## YNi₁₁Si (#12)
r²SCAN results
magnetic moment per atom: 0.39 μ_B/atom

## U2Os3Si5 (C2/c)
r²SCAN results
magnetic moment per atom: 0.00 μ_B/atom

## GdFe₂Ge₂ (#139)
r²SCAN results
magnetic moment per atom: 2.47 μ_B/atom

## TiW₂Mn (#216)
r²SCAN results
magnetic moment per atom: 0.00 μ_B/atom

## GaCrRhO₆ (#102)
r²SCAN results
magnetic moment per atom: 0.00 μ_B/atom

## Rb₂Ga(IO₃)₆ (#148)
r²SCAN results
magnetic moment per atom: 0.03 μ_B/atom

## NiC2O4 (P21/c)
r²SCAN+U results
magnetic moment per atom: 0.00 μ_B/atom

## InTi₄S₈ (#216)
r²SCAN results
magnetic moment per atom: 0.00 μ_B/atom

## RbBaCu₂F₈ (#82)
r²SCAN results
magnetic moment per atom: 0.08 μ_B/atom

## Fr₃P₂ (#15)
r²SCAN+rVV10 results
magnetic moment per atom: 0.20 μ_B/atom

## ordered CrSe₁.₅S₀.₅ (#156)
r²SCAN+rVV10 results
magnetic moment per atom: 0.00 μ_B/atom

## UCo₄B (#191)
r²SCAN results
magnetic moment per atom: 0.22 μ_B/atom

## VF4 (C2/c)
r²SCAN+U+rVV10 results
magnetic moment per atom: 0.20 μ_B/atom

## Na2Li3FeO4 (Pnnm)
r²SCAN+U results
magnetic moment per atom: 0.00 μ_B/atom

## ZnMnCr₂F₈ (#12)
r²SCAN+U results
magnetic moment per atom: 0.25 μ_B/atom

## TlEuW₂O₈ (#15)
r²SCAN results
magnetic moment per atom: 0.50 μ_B/atom

## K₂NpZr₂S₆ (#12)
r²SCAN+rVV10 results
magnetic moment per atom: 0.00 μ_B/atom

## Li2Sc2PaSe6 (C2/m)
r²SCAN results
magnetic moment per atom: 0.09 μ_B/atom

## TlAg2CuF6 (P-1)
r²SCAN+U results
magnetic moment per atom: 0.00 μ_B/atom

## Mn8Si2B3 (Pmmn)
r²SCAN results
magnetic moment per atom: 0.00 μ_B/atom

## Cs₂AmO₂Cl₄ (#12)
r²SCAN+rVV10 results
magnetic moment per atom: 0.33 μ_B/atom

## GdNi3 (R-3m)
r²SCAN results
magnetic moment per atom: 1.64 μ_B/atom
experiment: saturation moment per atom 1.655 μB (polycrystal, 2 K, SQUID hysteresis loops)

## Ti₂NbSb (#123)
r²SCAN results
magnetic moment per atom: 0.06 μ_B/atom

## Mn3Pd12Ge (P4/mmm)
r²SCAN results
magnetic moment per atom: 0.93 μ_B/atom

## Rb2MoOF5 (I4mm)
r²SCAN+U results
magnetic moment per atom: 0.11 μ_B/atom

## Hg₂ReF₆ (#65)
r²SCAN+rVV10 results
magnetic moment per atom: 0.00 μ_B/atom

## Li₄Ni₃Fe₃Sn₂O₁₆ (#8)
r²SCAN+U results
magnetic moment per atom: 0.43 μ_B/atom

## TiV₃S₈ (#186)
r²SCAN results
magnetic moment per atom: 0.25 μ_B/atom

## FeCuAl₂ (#225)
r²SCAN results
magnetic moment per atom: 0.00 μ_B/atom

## C20H28CuNa2O26 (C2/m)
r²SCAN+rVV10 results
magnetic moment per atom: 0.01 μ_B/atom

## Ba₄Rh₃NbO₁₂ (#166)
r²SCAN results
magnetic moment per atom: 0.00 μ_B/atom

## UFeAs (#12)
r²SCAN results
magnetic moment per atom: 0.00 μ_B/atom